Calculated properties

PBEsol run on alpha′-Ag3In, external pressure of 15 GPa finished: a = 3.994 angstrom, mass per unit volume = 11.43 g/cm^3, average nearest-neighbor distance = 2.824 angstrom, shortest Ag nearest-neighbour distance = 2.824 angstrom, maximum first-shell bond length around silver = 2.824 angstrom, ΔV/V = -10.19 % [measured: Ag3In (Pm-3m) at ambient pressure: a = 4.144 Å (diffraction)]
PET-OMat-S (machine-learned potential) run on NbWMo in Fmm2, orthorhombic, (001) biaxial strain, ε = +1.2% finished: mean atomic volume = 16.9 Å³/atom